rhombohedral cadmium silicon arsenide (CdSiAs2) (R3m, no. 160) / PET-MAD-S 1.6 (machine-learned potential) / enthalpy of formation 0.0 eV atom⁻¹; vs expt.: CdSiAs2 (I-42d): formation enthalpy = -74.5 kJ/mol
cubic lanthanum hexaboride (LaB6) (Pm-3m, no. 221), pressure: 5 GPa / r2SCAN+D3(BJ) / cell volume per atom 10 Å³/atom; vs expt.: LaB6 (Pm-3m) at ambient pressure: volume = 10.26 Å³/atom (diffraction)
orthorhombic KLaO6Zr2 (Pmm2, no. 25) / vdW-DF-cx (remark: doubtful) / mh* (harmonic average over directions) 2.027 m_e
tetragonal BaO6PbZr2 (I-42m, no. 121) / r2SCAN (remark: doubtful) / me* 0.49 m_e
cubic ordered Ga0.25In0.75N (P-43m, no. 215) / HSE06 / computed energy gap 0.8 eV
orthorhombic Au8S (Immm, no. 71) / rev-vdW-DF2 (remark: doubtful: it includes the strain energy of another functional's geometry) / enthalpy of formation 0.3 eV atom⁻¹
orthorhombic O8SiTi3 (Cmmm, no. 65), shear strain of +3.6% between the [010] and [100] directions / PBEsol / mh* (harmonic average over directions) 2.686 m_e / E_strained − E_unstrained 2.151 meV per atom / stress in shear 2.009 GPa
rutile MnF2 (P42/mnm) / revPBE / largest atomic spin magnetic moment 4.440 μ_B; vs expt.: ordered moment = 5.04 μB (for Mn, the spin part alone, by magnetic x-ray diffraction)
rhombohedral As4CdSSc4 (R3m, no. 160) / PBE / mh* (harmonic average over directions) 2.152 m_e
rock-salt lanthanum phosphide (Fm-3m, no. 225), +2.4% biaxial strain parallel to (001), zero out-of-plane strain / PBE0 (remark: doubtful: the step to a band edge, which was taken from another method's bands, may not hold here) / computed energy gap 0.9 eV
monoclinic CN3Ru2Ta2 (C2/m, no. 12) / MACE-MPA-0 (machine-learned potential) (remark: doubtful: it relaxed to a cell whose proportions differ from the given one's by over 8%) / cell volume per atom 11 Å³/atom
monoclinic GeO8Si2Zr (C2, no. 5) / MACE-MPA-0 (machine-learned potential) / bulk modulus 15 GPa
Hf3Ru2CoAs3 (Amm2), +1.5% biaxial strain in the (001) plane / PBE / N(E) within ~0.2 eV of EF 0.471 states/eV per atom / E_strained − E_unstrained 6.454 meV per atom / mean in-plane stress σ∥ (positive = tensile) 4.585 GPa
monoclinic As3Ga5InP3 (Cm, no. 8), ε_biax = -1.5% in the (001) plane / PBEsol+D3(BJ) / mh* (harmonic average over directions) 0.168 m_e
SnSiO4 (P-421m), -0.75% biaxial strain in the (001) plane / PBE / cell volume per atom 10 Å³/atom
cubic Cd3MnO4 (Pm-3m, no. 221), uniaxial [001] strain of -3% / PBEsol / net spin moment 0.0 μ_B/atom